{"compound": "Li-Ag-Al compound LiAg2Al", "space_group": "Fm-3m", "method": "DFT-PBEsol", "computed band-gap energy [eV]": 0.00}
{"compound": "Bi2O2S (bismuth oxysulfide)", "space_group": "P-3m1", "method": "RPBE", "computed band-gap energy [eV]": 1.67}
{"compound": "C", "space_group": "Fd-3m", "system": "at 4 GPa", "method": "DFT-PBE", "computed band-gap energy [eV]": 4.20, "expt.": "C (diamond, Fd-3m) at ambient pressure: band gap 5.6 eV"}
{"compound": "scheelite-type barium tungstate", "method": "DFT (LDA)", "computed band-gap energy [eV]": 4.72}
{"compound": "gallium aluminum arsenide Ga2AlAs3", "space_group": "I-4m2", "system": "+0.75% uniaxial strain along [100]", "method": "PBE0", "computed band-gap energy [eV]": 2.21}
{"compound": "Na3As-type sodium phosphide", "system": "+2% biaxial strain in the (0001) plane", "method": "HSE06@PBE", "computed band-gap energy [eV]": 1.07}
{"compound": "zinc-blende GaP", "space_group": "F-43m", "system": "+1.5% biaxial strain in the (001) plane, other dimensions held", "method": "GW (G₀W₀@PBEsol)", "computed band-gap energy [eV]": 1.94, "expt.": "unstrained GaP (sphalerite, F-43m): band gap 2.24 eV (298 K)"}
{"compound": "Al3PAs2", "space_group": "P3m1", "system": "+2% biaxial strain in the (10-10) plane", "method": "HSE06+D3(BJ)", "computed band-gap energy [eV]": 1.86}
{"compound": "B2 cobalt aluminide", "system": "-1% biaxial strain in the (001) plane", "method": "DFT-r2SCAN", "computed band-gap energy [eV]": 0.00, "expt.": "unstrained CoAl (Pm-3m): band gap 0 eV (metallic, no gap)"}
{"compound": "H2CdO2", "space_group": "P-3m1", "system": "-2.4% biaxial strain in the (0001) plane", "method": "GW (G₀W₀@PBE)", "computed band-gap energy [eV]": 3.48, "expt.": "H2CdO2 (P-3m1): band gap 4.45 eV (nanostructure, 40 nm, optical absorption)"}
{"compound": "InBP2", "space_group": "P-4m2", "method": "DFT-r2SCAN", "computed band-gap energy [eV]": 0.32}
{"compound": "KNa2CuO2", "space_group": "I4mm", "system": "at 12 GPa", "method": "GW (G₀W₀@PBE)", "computed band-gap energy [eV]": 3.69}
{"compound": "antifluorite sodium telluride", "system": "+0.8% uniaxial strain along [110]", "method": "GW (G₀W₀@PBE)", "computed band-gap energy [eV]": 3.48}
{"compound": "NaCl (sodium chloride)", "system": "at 2 GPa", "method": "DFT-PBEsol", "computed band-gap energy [eV]": 5.30, "expt.": "NaCl (Fm-3m) at ambient pressure: band gap 8.8 eV (single crystal, approximate, from Wannier-Mott exciton series limit)"}
{"compound": "cristobalite-type BPO4", "space_group": "I-4", "system": "-1.5% biaxial strain in the (100) plane", "method": "GLLB-SC", "computed band-gap energy [eV]": 11.66}
{"compound": "defect chalcopyrite cadmium gallium selenide", "space_group": "I-4", "method": "DFT-PBEsol", "computed band-gap energy [eV]": 1.36, "expt.": "band gap 2.43 eV (single crystal, photoelectric measurements)"}